In1 Ni2 Sn1(110) surface (Fm$\bar{3}$m, No. 225), 6.7 Å film by vdW-DF-C09 → surface energy per unit area 1.1 J/m2
K2TaNbO6 (R3m), Hf substituting for Nb, 1 in 4 by r²SCAN+rVV10 (remark: doubtful) → total magnetic moment per cell 0.333 μ_B, maximum site-projected spin moment 0.029 μ_B
Ni1 Ru1, slab cut parallel to the (100) plane, about 8 Å thick ({111} on the underlying cubic axes), with Co for the outermost Ni by revPBE → theoretical energy gap 0.0 eV
lautite (CuAsS) (Pnma), (010) surface, 3.8 Å film by PBE → theoretical energy gap 0.0 eV
2H-CdI$_{2}$, two-dimensional structure, 4 layers by PBEsol+D3(BJ) → hole conductivity effective mass (directional harmonic mean) 0.573 m_0
Ge2 S5 Sc2 (P$\bar{3}$m1, No. 164), two-dimensional structure, 1 layer by rev-vdW-DF2 → ionization potential (IP) 6.3 eV
Se2 V1, Br on the Se site (Br$_{Se}$) in a sheet, 12.5% Br by WC (remark: doubtful) → vacuum work function 5.1 eV
icosahedral boron arsenide (B$_{6}$As), Se on the As site (Se$_{As}$), 1 in 4 by r2SCAN → maximum site-projected spin moment 0.271 μ_B
orthorhombic PtSi (Pnma), (010) surface, 7.3 Å film by PBE → surface energy per unit area 1.4 J/m2
Sc3GaC (Pm-3m), neutral Sc-on-Ga antisite, 35-atom cell by LDA → mean density of states in a window of roughly ±0.4 eV centred on E$_{F}$ 0.605 states/eV per atom
Li1 Na1 O6 Ta2 (R3, No. 146), Nb on the Ta site (Nb$_{Ta}$) (site 1 of 2), 1 in 8 by HSE06@PBE → theoretical largest eigenvalue gap in the neighborhood of the Fermi level 5.159 eV, theoretical energy gap between occupied and unoccupied states 5.159 eV
ZnTa2O6 (C2), (001) surface, 11.7 Å film by PBEsol → theoretical direct band gap 3.890 eV; vs observed: bulk ZnTa2O6 (Pbcn): band gap 4.36 eV
Y2Ni2Al (Immm), (100) surface, 6.2 Å film by PBEsol → mean nearest-neighbour distance 2.536 Å, film thickness (nucleus to nucleus) 4.152 Å, shortest interatomic distance 2.325 Å
Bi1 Ge2 Sb1 Te5(010) surface (Cm, No. 8), 12.1 Å film by PBEsol → surface energy per unit area 0.2 J/m2
zinc blende CuBr(110) surface, 6.1 Å film by HSE06 → theoretical direct band gap 2.732 eV; vs observed: bulk CuBr (cubic, F-43m): band gap 2.94 eV (293 K)
ZrTiSi2 (Pmn21), (010) surface, 6.8 Å film by PBEsol → vacuum work function 2.3 eV
C5 Ta4 Zr1 (C2/m, No. 12), neutral vacant Ta site (Va$_{Ta}$) (site 1 of 2), 30-atom cell, from the pure elements by PBE → formation enthalpy 4.2 eV
As1 Ga3 Sb2 (P3m1, No. 156) by PBEsol → a 4.228 Å, unit cell dimension c 10.35 Å, volumetric mass density 5.466 g/cm3, mean nearest-neighbour distance 2.553 Å, shortest interatomic distance 2.466 Å
L12 AuCu$_{3}$(111) surface (Pm$\bar{3}$m, No. 221), 8.7 Å film by PBE (remark: doubtful) → mean density of states in a window of roughly ±0.2 eV centred on E$_{F}$ 0.212 states/eV per atom
ε-FeSi, neutral vacant Fe site (Va$_{Fe}$), 32-atom cell by LDA → theoretical energy gap between occupied and unoccupied states 0.000 eV
Hf1 S2 Se2 Sn1 (P3m1, No. 156), F on the S site (F$_{S}$) (next to 3 Hf), 1 in 8 by LDA (remark: doubtful) → total magnetic moment per cell 0.012 μ_B, maximum site-projected spin moment 0.002 μ_B
Cl4 I2 Li3 Na3 (P2/m, No. 10) by PBEsol → electron band mass 0.40 m_0
Al1 Ga1 Mg1 O4 (R3m, No. 160), neutral Mg-on-Al antisite defect (Mg$_{Al}$), 28-atom cell, from the pure elements by PBEsol → formation enthalpy 2.5 eV
Ga1 In1 S2 (P$\bar{3}$m1, No. 164), two-dimensional structure, 2 layers by PBEsol+D3 → hole conductivity effective mass (directional harmonic mean) 5.958 m_0
ScIn2AlO6 (R3), neutral In-on-Al antisite, 40-atom cell, from the pure elements by r2SCAN (remark: doubtful: it includes the strain energy of another functional's geometry) → formation enthalpy 4.3 eV
Cu2 O1 (Pn$\bar{3}$m, No. 224) by PBEsol → theoretical energy gap 0.6 eV; vs observed: band gap 2.17 eV (cuprite)
Br1 Cs2 I1(110) surface (P4/mmm, No. 123), 15.5 Å film by r2SCAN → EA 1.0 eV
Mg1 O3 Sn2 (Cmc2$_{1}$, No. 36), two-dimensional structure, 2 layers by revPBE+D3(BJ) → ionization potential (IP) 4.7 eV
Al3 Ga1 N4(100) surface (Pmn2$_{1}$, No. 31), 4.7 Å film by PBE (remark: doubtful: it includes the strain energy of another functional's geometry) → surface energy per unit area 2.2 J/m2
C2 Ge2 Pb1 Si1 Ta2 (P2, No. 3) by PET-MAD-S 1.6 (machine-learned potential) → Debye temperature (elastic) 220.8 K
Ga2TeSe (R3m), As substituting for Te, under -1% of biaxial strain in the (0001) plane (on the ordered crystal's own axes), 1 in 7 by PET-MAD-S 1.6+D3(BJ) (machine-learned potential) → substitutional energy 0.5 eV
Ge1 Pt3(010) surface (C2/m, No. 12), 7.8 Å film by PBE → surface energy per unit area 1.9 J/m2